Cu1 La2 Zn1 in No. 160; r2SCAN+D3(BJ) (remark: without LO-TO splitting); highest optical phonon frequency at Γ 190 cm⁻¹
Ca1 N1 Ni2 Si2 in No. 139; hybrid DFT (HSE06); DOS within ~0.2 eV of EF 0.232 states/eV per atom; polycrystalline shear modulus in the Voigt-Reuss-Hill approximation 51.73 GPa; Young's modulus (Voigt–Reuss–Hill average) 138.3 GPa; elastic stiffness constant C11 149.2 GPa; elastic stiffness constant C12 114.9 GPa; elastic stiffness constant C13 130.0 GPa
Cd1 Mg2 Te4 Zn1 in No. 82; DFT (PBEsol) (remark: without LO-TO splitting); highest optical phonon frequency at Γ 259 cm⁻¹
Cu3 K1 Na2 P2 in No. 166; DFT (r2SCAN) (remark: doubtful); average electron effective mass 0.21 m0
Au5 Sc1 in No. 123; PET-OMAD-S (machine-learned potential); elastic stiffness constant C44 41.92 GPa; ν_VRH 0.398
aluminium phosphate (AlPO4) in No. 13; DFT (PBEsol); V/N 8 Å3/atom; vs experimental value: AlPO4 (P3121): volume = 12.86 Å³/atom (diffraction)
Al2 Sc3 Zn1 in No. 123, +3% (110) biaxial strain; SCAN+rVV10; DOS within ~0.2 eV of EF 0.527 states/eV per atom; strain energy per atom 15.70 meV atom⁻¹; average in-plane normal stress (+ tensile, − compressive) 4.954 GPa
CuAgZnSiTe4 in I-4; DFT (r2SCAN); V/N 28 Å3/atom
Ra2AsI in R-3m, -3% uniaxial strain along [11-20], other dimensions held; DFT (PBEsol); lowest optical-branch frequency at the BZ center (negative for an imaginary mode) 50.47 cm⁻¹
rhodium monoboride (RhB) in No. 187; PBEsol+DMFT; largest screened d-shell local moment in the paramagnetic phase 0.047 μB; max. d-shell μ_inst 1.275 μB; effective mass enhancement 1.067
O4 Sr3 V1 in No. 13; DFT (PBEsol); polycrystalline shear modulus in the Voigt-Reuss-Hill approximation 65.20 GPa; Young's modulus (Voigt–Reuss–Hill average) 162.6 GPa; maximum site-projected spin moment 2.177 μB; ν_VRH 0.247; longitudinal sound speed in the polycrystalline material 5.994 km s⁻¹
Cu1 Mo7 in No. 123; DFT (r2SCAN); V/N 15 Å3/atom
Ba3SrTa2O9 in P63/m; DFT (LDA) (remark: doubtful: it includes the strain energy of another functional's geometry); enthalpy of formation -3.3 eV/atom
As1 Ba1 P1 S8 Ti1 in No. 143; hybrid DFT (HSE06) (remark: doubtful); average electron effective mass 2.20 m0
O8 Sn2 Ti1 V1 in No. 71; hybrid DFT (HSE06); V/N 11 Å3/atom
Hg1 Mg2 Te4 Zn1 in No. 115; hybrid DFT (HSE06) (remark: doubtful: it includes the strain energy of another functional's geometry); enthalpy of formation -0.7 eV/atom